With BEEF-vdW, we obtain for In2VF6 [C2/m] (magnetic moments reversed on every other (010) plane) a total magnetic moment per atom of 0.00 μB/atom.

With TM, we obtain for Mg3N2 [P-3m1] (-1.5% biaxial strain in the (11-20) plane) a mean atomic volume of 11.2 Å3/atom.

Calculations on Cu5Ag5Sn2 [Pmmm] with r²SCAN yield a mean density of states in a window of roughly ±0.4 eV centred on EF of 0.267 states/eV per atom.

Calculations on C4H8N2O2Se [P-1] with HSE06+D3 yield a mean atomic volume of 9.9 Å3/atom.

Calculations on Bi2Sb2STe5 [P2/m] with r2SCAN+D3(BJ) yield an enthalpy of formation of -0.22 eV/atom.

With rev-vdW-DF2, we obtain for Mg4Ta2Ni3Pd3 [P4/mmm] a mean atomic volume of 14.9 Å3/atom.

With OFR2, we obtain for TaWS2Te2 [P3m1] (-2.4% biaxial strain parallel to (0001)) (remark: doubtful: the average over energy may be far from the value at the Fermi level itself, and can even change the other way) a mean density of states in a window of roughly ±0.4 eV centred on EF of 0.519 states/eV per atom.

Calculations on TaTiMoPd [P4mm] (constrained to the HfTiMoPd lattice) with optB88-vdW yield a mean density of states in a window of roughly ±0.2 eV centred on EF of 0.841 states/eV per atom and an average Fermi velocity of 3.383 10⁵ m/s.

With r²SCAN, we obtain for ErPdAs [F-43m] a mean atomic volume of 21.0 Å3/atom.

With r²SCAN, we obtain for Pb2Ge3HgTe6 [C2/m] an enthalpy of formation of -0.15 eV/atom.

Calculations on tetragonal pentamolybdenum trisilicide [I4/mcm] (-0.75% uniaxial deformation along [110]) with GGA-PBEsol yield a mean atomic volume of 14.0 Å3/atom. As measured, unstrained Mo5Si3 (I4/mcm) has a volume of 14.17 Å³/atom (diffraction).

Calculations on TiNb2Mo [Immm] with MACE-MPA-0 (machine-learned potential) yield a mean atomic volume of 17.2 Å3/atom.

With DFT-LDA, we obtain for CS2 [Cmce] (+4.5% biaxial strain in the (010) plane) (remark: doubtful: it relaxed to a cell whose proportions differ from the given one's by over 8%) a mean atomic volume of 22.8 Å3/atom.

Calculations on Rb2CoF6 [Fm-3m] with HSE yield a largest atomic spin magnetic moment of 0.998 Bohr magnetons.

Calculations on Ag2InF5 [Cmcm] (-1% biaxial strain parallel to (010)) with r²SCAN yield a distance from F to its farthest first-shell neighbor of 2.404 angstrom.

Calculations on TiFe4Ir [F-43m] with HSE (remark: doubtful) yield a calculated energy gap of 0.00 eV.

With PET-MAD-S 1.6 (machine-learned potential), we obtain for CuAg2NbS3Te [Cm] (Cm atomic arrangement with 50% mixed pairs) an energy relative to the Cm ordering with 67% unlike pairs of 14.11 meV/atom.

Calculations on AgNi8In3 [R3m] (constrained to the AgCu8In3 lattice) with BEEF-vdW yield a mean density of states in a window of roughly ±0.4 eV centred on EF of 1.212 states/eV per atom, a DOS spin polarization near EF of -18.04 % and a largest atomic spin magnetic moment of 0.225 Bohr magnetons.

Calculations on YCrFeCoC [Pmmm] with HISS yield a total magnetic moment per atom of 1.23 μB/atom.

With r2SCAN+rVV10, we obtain for Na2AlH5 [P4/mmm] (+1.2% biaxial strain parallel to (110)) an electron effective mass m* of 0.44 m_0.

Calculations on ferrous pyrophosphate (Fe2P2O7) [P21/c] with r²SCAN yield an average nearest-neighbor distance at the 4-coordinate Fe site of 2.078 angstrom.

Calculations on SrZrSbPO8 [Cm] with r²SCAN yield a mean atomic volume of 15.0 Å3/atom.

Calculations on Ru3Al4 [R-3m] with r²SCAN yield an enthalpy of formation of -0.56 eV/atom.

With EAM (force field), we obtain for Co4NiCu5 [Cm] (+2.4% biaxial strain parallel to (100)) an elastic strain energy of 9.109 meV/atom and an avg. in-plane stress (+ = tension) of 4.913 GPa.